Computed values

crystal & symmetry & system & observed & theory & remark & result \\
\hline
ScNbFeSiGe & Cm & - & - & r2SCAN meta-GGA & - & mean density of states in a window of roughly ±0.4 eV centred on E$_F$ 0.691 states/eV per atom; mixing energy relative to ScNbFeSi$_2$ and ScNbFeGe$_2$ in the C2/m structure 3.525 meV atom⁻¹ \\
GaMgBi2 & P4/mmm & - & - & HSE06 hybrid DFT & doubtful & mean density of states in a window of roughly ±0.4 eV centred on E$_F$ 0.359 states/eV per atom \\
La$_3$NiAl$_5$ & P31m & - & - & GGA-PBEsol & - & mean density of states in a window of roughly ±0.4 eV centred on E$_F$ 0.683 states/eV per atom \\
ScFe$_5$Ga$_7$ & Imm2 & neutral point defect H$_\text{i}$, 26-atom host supercell & - & MGGAC & - & mean density of states in a window of roughly ±0.4 eV centred on E$_F$ 0.400 states/eV per atom; spin polarisation of the electronic states near the Fermi level -23.16 %; total spin magnetic moment of the cell 23.14 μB; largest single-site spin moment (m$_{max}$) 2.727 μB \\
Rh$_2$Al$_5$ & P6$_3$/mmc & point defect Cd$_\text{Al}$ (next to 6 Al and 6 Rh), 1 in every 20 substituted & - & mBEEF & - & mean density of states in a window of roughly ±0.4 eV centred on E$_F$ 0.238 states/eV per atom \\
Sc$_5$Si$_3$ & P6$_3$/mcm & point defect Mg$_\text{Sc}$ (15-fold site), 1 in every 20 substituted & - & r2SCAN+SOC & - & mean density of states in a window of roughly ±0.4 eV centred on E$_F$ 0.588 states/eV per atom \\
CsRb$_3$F$_8$ & Immm & - & - & GGA-PBEsol & doubtful: the average over energy may be far from the value at the Fermi level itself, and can even change the other way & mean density of states in a window of roughly ±0.4 eV centred on E$_F$ 0.732 states/eV per atom \\
Zr$_2$BTe & P6$_3$/mmc & neutral point defect V$_\text{Te}$, 32-atom host supercell & - & DFT-LDA & - & mean density of states in a window of roughly ±0.4 eV centred on E$_F$ 0.532 states/eV per atom \\
MgIrCuAl & F-43m & - & - & DFT-LDA & doubtful & mean density of states in a window of roughly ±0.4 eV centred on E$_F$ 0.371 states/eV per atom \\
Mg$_3$Pd$_2$AuGa$_3$ & P-62m & neutral point defect Au$_\text{Ga}$, 27-atom host supercell & - & r2SCAN meta-GGA & - & mean density of states in a window of roughly ±0.4 eV centred on E$_F$ 0.315 states/eV per atom \\
AgGaAl$_5$ & P4/mmm & neutral point defect V$_\text{Ag}$, 28-atom host supercell & - & HSE06 hybrid DFT & - & mean density of states in a window of roughly ±0.4 eV centred on E$_F$ 0.357 states/eV per atom \\
Y$_2$ZnGa$_3$ & P3m1 & - & - & DFT-LDA & - & mean density of states in a window of roughly ±0.4 eV centred on E$_F$ 0.488 states/eV per atom \\
Y2Co2Ga & C2/m & - & - & BEEF-vdW & - & mean density of states in a window of roughly ±0.4 eV centred on E$_F$ 0.984 states/eV per atom; spin polarisation of the electronic states near the Fermi level -15.39 %; largest single-site spin moment (m$_{max}$) 0.502 μB \\
Mg$_4$IrRh$_3$ & R-3m & - & - & r2SCAN+SOC & - & mean density of states in a window of roughly ±0.4 eV centred on E$_F$ 0.703 states/eV per atom \\
MgCu$_3$Zn$_9$ & P-1 & neutral point defect V$_\text{Cu}$ (next to 2 Cu and 8 Zn), 26-atom host supercell & - & DFT-LDA & - & mean density of states in a window of roughly ±0.4 eV centred on E$_F$ 0.251 states/eV per atom \\
MoNi14Ga & P4/mmm & Pt substituting for Ni (site 1 of 5), 1 in 28 & - & r2SCAN meta-GGA & - & mean density of states in a window of roughly ±0.4 eV centred on E$_F$ 1.034 states/eV per atom; spin polarisation of the electronic states near the Fermi level -51.74 %; total spin magnetic moment of the cell 12.21 μB; largest single-site spin moment (m$_{max}$) 0.949 μB \\
Nb4VC2N3 & P3m1 & neutral C vacancy (next to 3 Nb and 3 V), 40-atom cell & - & r2SCAN+D3(BJ) & - & mean density of states in a window of roughly ±0.4 eV centred on E$_F$ 0.430 states/eV per atom \\
Sr$_2$Pt$_2$Sb$_3$As & Amm2 & - & - & GGA-PBEsol & - & mean density of states in a window of roughly ±0.4 eV centred on E$_F$ 0.363 states/eV per atom \\
Pd$_3$In & Pm-3m & - & - & SCAN+rVV10 & - & mean density of states in a window of roughly ±0.4 eV centred on E$_F$ 0.722 states/eV per atom \\
HfZr$_5$N$_6$ & P-6m2 & point defect Mo$_\text{Zr}$ (site 1 of 3), 1 in every 20 substituted & - & HSE06 hybrid DFT & - & mean density of states in a window of roughly ±0.4 eV centred on E$_F$ 0.208 states/eV per atom \\
Pt5Se8Te2 & P3m1 & Cl substituting for Se (site 2 of 8), 1 in 32 & - & rVV10 & - & mean density of states in a window of roughly ±0.4 eV centred on E$_F$ 0.377 states/eV per atom \\
cubic spinel CuRh$_2$O$_4$ & - & - & CuRh2O4 (I41/amd): ordered moment 0.56 μB (for Cu, reduced by quantum fluctuations, at 4 K, by neutron diffraction, on a powder) & HSE06 hybrid DFT & doubtful: this method may have relaxed the cell to another structure than the given one & mean density of states in a window of roughly ±0.4 eV centred on E$_F$ 0.009 states/eV per atom; largest single-site spin moment (m$_{max}$) 0.728 μB \\
HoCr$_6$Ge$_6$ & P6/mmm & point defect Si$_\text{Ge}$ (site 2 of 3), doped with 16.7% silicon & - & r2SCAN meta-GGA & - & mean density of states in a window of roughly ±0.4 eV centred on E$_F$ 0.726 states/eV per atom; spin polarisation of the electronic states near the Fermi level -8.95 %; total spin magnetic moment of the cell 3.8 μB; largest single-site spin moment (m$_{max}$) 3.854 μB \\
Zr2PtPdAl2 & P-6m2 & Au substituting for Pd, 1 in 6 & - & TM & - & mean density of states in a window of roughly ±0.4 eV centred on E$_F$ 0.641 states/eV per atom \\
TaMnPt$_2$ & P4/mmm & point defect Hf$_\text{Ta}$, 1 in every 8 substituted & - & r2SCAN meta-GGA & doubtful: the average over energy may be far from the value at the Fermi level itself, and can even change the other way & mean density of states in a window of roughly ±0.4 eV centred on E$_F$ 0.399 states/eV per atom; spin polarisation of the electronic states near the Fermi level -43.94 % \\
Lu$_6$AsS$_4$ & Cmcm & - & - & r2SCAN+rVV10 & - & mean density of states in a window of roughly ±0.4 eV centred on E$_F$ 0.469 states/eV per atom \\
Ti$_2$SbS & R3m & point defect Ge$_\text{Sb}$, 1 in every 16 substituted & - & DFT-LDA & - & mean density of states in a window of roughly ±0.4 eV centred on E$_F$ 0.687 states/eV per atom \\
cubic perovskite BaNbO3 & Pm-3m & Ge substituting for Nb, 12.5% Ge & - & r2SCAN meta-GGA & - & mean density of states in a window of roughly ±0.4 eV centred on E$_F$ 0.269 states/eV per atom \\
Ta$_5$VSn$_2$ & P-4m2 & point defect In$_\text{Sn}$, 1 in every 8 substituted & - & r2SCAN meta-GGA & - & mean density of states in a window of roughly ±0.4 eV centred on E$_F$ 1.045 states/eV per atom \\
Ta4Al2CN & P-3m1 & neutral N interstitial, 32-atom cell & - & HSE06 hybrid DFT & - & mean density of states in a window of roughly ±0.4 eV centred on E$_F$ 0.220 states/eV per atom \\
ZrTi5C6 & P-3m1 & B substituting for C (site 1 of 3), 1 in 24 & - & r2SCAN+rVV10 & - & mean density of states in a window of roughly ±0.4 eV centred on E$_F$ 0.151 states/eV per atom \\
NiRh$_2$Al$_3$ & P-3m1 & neutral point defect V$_\text{Al}$ (8-fold site), 36-atom host supercell & - & r2SCAN meta-GGA & - & mean density of states in a window of roughly ±0.4 eV centred on E$_F$ 0.479 states/eV per atom \\